Computed values

We ran optB88-vdW on CrTa4VB6 in P2/m and found that its mean atomic volume is 11.3 Å³/atom.
When tetragonal Cs2NbBr4I2 in I4/mmm is calculated with SevenNet-l3i5 (machine-learned potential), the mean atomic volume is 40.9 Å³/atom.
When orthorhombic Sc2IrCoGa4 in Amm2 is calculated with SevenNet-0 (machine-learned potential), the mean atomic volume is 16.3 Å³/atom.
We ran DFT-PBEsol on tetragonal Cs3WO8 in I-42m and found that its mean atomic volume is 18.6 Å³/atom.
We ran DFT-HSE06 on LiAlO2 in Aem2 and found that its mean atomic volume is 10.2 Å³/atom. In the lab, LiAlO2 (P41212) shows a volume of 10.52 Å³/atom (diffraction).
We ran DFT-PBEsol on orthorhombic Pd2InPb3 in Fmm2 and found that its mean atomic volume is 22.1 Å³/atom.
When In2Al2NAs3 in Pmm2 is calculated with DFT-r2SCAN, the mean atomic volume is 21.7 Å³/atom.
We ran DFT-HSE06 on rhombohedral CsBrF6 in R-3m (uniaxially strained by +1.5% along [0001]) and found that its mean atomic volume is 20.0 Å³/atom. As measured, unstrained CsBrF6 (R-3) has a volume of 17.48 Å³/atom (diffraction).
We ran DFT-r2SCAN on Zr2Ti2BiSb in I4mm and found that its mean atomic volume is 21.2 Å³/atom.
When monoclinic ordered SrAl1.5Ga0.5Se4 in Pm is calculated with DFT-PBEsol, the mean atomic volume is 26.1 Å³/atom.
When Co2Ga2S5 in P63/mmc is calculated with rev-vdW-DF2, the mean atomic volume is 17.4 Å³/atom.
We ran DFT-PBEsol on trigonal ordered In0.5Al0.5As in P3m1 and found that its mean atomic volume is 25.4 Å³/atom.
We ran DFT-r2SCAN on orthorhombic CrNi3Al2 in Cmmm (moments aligned in the same direction) (remark: doubtful) and found that its mean atomic volume is 11.9 Å³/atom.
We ran r2SCAN+D3(BJ) on SO2 in Aea2 (at 2 GPa) and found that its mean atomic volume is 15.0 Å³/atom. Experimentally, SO2 (Aea2) at ambient pressure has a volume of 18.45 Å³/atom (143 K, diffraction).
We ran r2SCAN+D3(BJ) on ZrWS4 in P2/m and found that its mean atomic volume is 19.8 Å³/atom.
When tetragonal FeGaO4 in I41md is calculated with CHGNet 0.3.0 (machine-learned potential), the mean atomic volume is 10.4 Å³/atom.
When Pt2Ni3Si4 in P3m1 is calculated with DFT-r2SCAN, the mean atomic volume is 13.9 Å³/atom.
We ran DFT-HSE06 on rhombohedral Mg2LaBiO6 in R3 (R3 ordering, 100% unlike pairs) and found that its mean atomic volume is 12.6 Å³/atom.
We ran optPBE-vdW on Ag2TeS in Cmc21 and found that its mean atomic volume is 25.8 Å³/atom.
We ran DFT-HSE06 on Sc2V3Rh in R-3m and found that its mean atomic volume is 16.2 Å³/atom.
When In3GaAs2Sb2 in Pmm2 (+1.5% biaxial strain in the (001) plane) is calculated with DFT-r2SCAN, the mean atomic volume is 30.7 Å³/atom.
We ran TM on C15 UAl2 (uniaxially strained by +1% along [001]) and found that its mean atomic volume is 18.5 Å³/atom.
We ran r2SCAN-L on hexagonal Y3NiIn5 in P-62m and found that its mean atomic volume is 23.6 Å³/atom.
We ran PET-MAD-S 1.6 (machine-learned potential) on trigonal Mg2LaAs2 in P-3m1 (biaxially strained by +1.5% in the (0001) plane) and found that its mean atomic volume is 24.6 Å³/atom.